First-principles data

orthorhombic BiSbSe3 [Pnma] by r2SCAN+rVV10 -> density 6.67 g/cm³, energy above competing phases 10 meV/atom, cohesive energy 3.04 eV/atom
DyRhBi(10-10) surface [P-62m] by r²SCAN -> surface energy 1.00 J/m²
Pr6P5 [C2/m] by r2SCAN+rVV10 -> energy of formation -1.62 eV per atom
CuInGeTe4 [I-4] by the study of doping limits (r2SCAN+rVV10, against HSE06's band edges) -> n-type doping limit below the conduction-band bottom 0.44 eV, p-type doping limit above the valence-band top 0.23 eV, lower doping limit 0.23 eV
V3GaC [Cmcm] by r²SCAN -> net moment 0.00 μB per atom
Ca2Pt7GaP3 [I-4m2], (118) surface by r²SCAN -> surface energy 1.19 J/m²
Pb8Ti7GeO24 [Pm-3m] by HSE06 -> calculated band gap with spin-orbit coupling 2.67 eV, density 8.50 g/cm³, energy above competing phases 62 meV/atom
Be2SeS [P-4m2] by r2SCAN+rVV10 -> volume 15.7 Å³ per atom
CoNiSi3 [P63mc] by r²SCAN -> net moment 0.00 μB per atom
tistarite (Ti2O3) by HSE06 -> calculated band gap 0.39 eV [lab value: band gap 0.2 eV (corundum, approximate, semiconducting phase below 390 K)]
HoCoNi [Imma] by r²SCAN -> bulk modulus 121 GPa
Ti3B4 [Immm], dilute Ta impurity by r²SCAN -> heat of solution of Ta -0.36 eV, heat of solution of Ta at saturation -0.06 eV, change of volume by one atom of Ta 1.3 Å³
UNiB4 [I4/mmm] by r²SCAN -> energy of formation -0.53 eV per atom
Hg7Zn24SiSe32 [Cm] by HSEsol -> energy of formation -0.69 eV per atom
Zn2TaN3 [P63mc] by r²SCAN -> calculated band gap 2.76 eV [lab value: Zn2TaN3 (alloy, P63mc): band gap 2.4 eV (film, UV-Vis absorption)]
Mn2Co4GaGe [R-3m] by r²SCAN -> largest atomic moment 3.05 μB, magnetisation 1.18 T, size of the spin polarisation at Fermi level 56 %, lead of parallel spins over the best other order 89 meV per magnetic atom
Li2Mg3Si2 [R3m] by r2SCAN+rVV10 -> energy of the cheapest swap of two unlike atoms -0.21 eV
AgZn2GaSe4 [I-42m] by r2SCAN+rVV10 -> volume 23.5 Å³ per atom
TlAgS(201) surface [Pnma] by r²SCAN -> surface energy 0.29 J/m²
Ni2VO2(BO3) [P21212] by r2SCAN+U -> net moment 0.00 μB per atom
SnSiS4 [I-4], (110) surface by r²SCAN -> surface energy 0.46 J/m²
YHf5N6 [C2/m] by r²SCAN -> adsorption energy of H by r2SCAN -0.70 eV, adsorption energy of N by r2SCAN -0.04 eV, adsorption energy of H less that of N by r2SCAN -0.66 eV
MgZn2-type YRe2(10-12) surface by r2SCAN+rVV10 -> work function 3.46 eV
As4Se3(021) surface [Pnma] by r2SCAN+rVV10 -> surface energy 0.16 J/m²
HfTiRe(121) surface [Imma] by RPBE -> adsorption energy of CO by RPBE -2.973 eV
Cu6Sn5(102) surface [C2/c] by r²SCAN -> surface energy 0.81 J/m²
Li3YCu8 [R3m] by r²SCAN -> net moment 0.00 μB per atom
YbNb15 [Pm-3m], no spin by r²SCAN -> calculated band gap 0.00 eV
Bi2SeS2 [Pnma] by the study of doping limits (r2SCAN+rVV10, against HSE06's band edges) -> p-type doping limit above the valence-band top 0.34 eV, n-type doping limit below the conduction-band bottom -0.05 eV
RbGdHgS3 [Cmcm] by r2SCAN+rVV10 -> volume 26.9 Å³ per atom
NaTaSe2 [P63/mmc] by r2SCAN+rVV10 -> shear modulus 49 GPa, Young's modulus 121 GPa
Y7Mn8SbTe8O48 [P-1] by HSE06 -> volume 12.4 Å³ per atom